With r2SCAN on HSE06 geometries, we obtain for an O(N)-C(Si) pair in β-silicon nitride (charge -2, spin 1/2, on the N site with 3 Si at a mean 1.74 Å, about C1 symmetry, nucleus: C with 2 N at 1.45 to 1.46 Å and 1 Si at 1.95 Å, part of the defect and with the most spin) an atomic spin population (Voronoi partitioning) of 0.703 electrons.
With RPBE//rev-vdW-DF2, we obtain for TiBr2(ads) → TiBr(ads) + Br(ads) on TiN(100) with mixed N/Ti termination (remark: this method puts whole depositions too far uphill) an energy of reaction with all species adsorbed separately of 1.19 eV.
Calculations on Li(i) in wurtzite aluminum nitride (P63mc) (charge state +1) with r2SCAN yield an interatomic separation r(Li-N) for the 3 N atoms closest to Li of 1.93 Å, a radial force constant k_r between Li and each of its 3 nearest N neighbours of 2.8 eV/Å², an interatomic separation r(Li-Al) for the 3 Al atoms closest to Li of 2.23 Å, a radial force constant k_r between Li and each of its 3 nearest Al neighbours of 5.5 eV/Å², an interatomic distance r between Li and its 4th–6th closest Al atoms of 2.36 Å and a radial spring constant between lithium and the 4th to 6th closest aluminum atoms of 4.0 eV/Å².
Calculations on zinc blende GaN with Yb on 33.3% of the cation sites (stress-free, one quasi-random Ga32Yb16N48 cell) with LDA (remark: not checked against measurements) yield an a lattice parameter of 4.661 Å.
Calculations on the gas-phase dissociation SnH3(SiH3)⁺ → SnH2(SiH3)⁺ + H with ωB97M-V//ωB97X-D3(BJ) (remark: not checked against measurements) yield a dissociation energy D_0 of 1.15 eV.
Calculations on gaseous MoO(OMe)⁺ (triplet, cation of: methoxooxomolybdenum) with PBE0-D3(BJ)//ωB97X-D3(BJ) (remark: the singlet is spin-contaminated, so the true gap is probably about twice this) yield a singlet energy relative to the triplet (without ZPE) of 0.29 eV.
Calculations on Cu(i) in tetragonal ordered Ge0.25Si0.75 (P-4m2) (ordered phase of the alloy) with r2SCAN with HSE06 band edges (remark: a lower state may be missing; this method missed its lab check) yield a most positive stable charge of 1 e and a lowest thermodynamically stable charge state of 0.00 e.
Calculations on a surface Si atom (bonded to 3 Si, and to F of the adsorbate; 3.3 Å below the adsorbate-free surface's top heavy atom) beside reacted ClF3 (split into Cl (on Si) and 3 × F (on Si)) on Si(100)-(2×1):Cl with Cl–Si–Si–Cl dimers (at a coverage of 0.85/nm²) with r2SCAN on r2SCAN+rVV10 geometries (remark: other products may be lower) yield a ground-state partial charge on Si from Bader analysis of 0.75 e and a Bader charge of Si with the core hole (hole charge included) of -0.36 e.
Calculations on Al(i) in baddeleyite (zirconia) with r2SCAN yield a Bader charge of the Al atom in charge state +3 of 2.56 e and a Bader charge of the Al atom in charge state +1 of 1.81 e.
With rev-vdW-DF2, we obtain for hexagonal MoAl5 (P6322) a cell volume per atom of 15 Å3/atom. In experiments on MoAl5 (P6322), the volume is 15.43 Å³/atom (diffraction).
With ωB97X-D3(BJ), we obtain for the product complex of the gas-phase ligand exchange Ir(acac)(cod) + AlH3 → IrH(cod) + AlH2(acac) (singlet; acac: acetylacetonate, cod: 1,5-cyclooctadiene) an Al–O distance (bond formed in the reaction) of 1.86 Å and a Mayer bond order of the Al–O bond formed in the reaction of 1.38.
With HISS, we obtain for interstitial H near the Si0.75Ge0.25/Si(001) interface, with the Si0.75Ge0.25 pseudomorphic (6.8 Å into the Si from interface 1, bonded to 2 Si at charge +1, bonded to 1 Si at charge -1, Fermi level at the VBM of Si0.75Ge0.25, against H2 molecules) (remark: one site in one model; not checked against measurements) a defect formation energy E_f for q = +1 of 0.97 eV, a defect formation energy E_f for q = 0 of 1.88 eV and a defect formation energy E_f for q = -1 of 2.51 eV.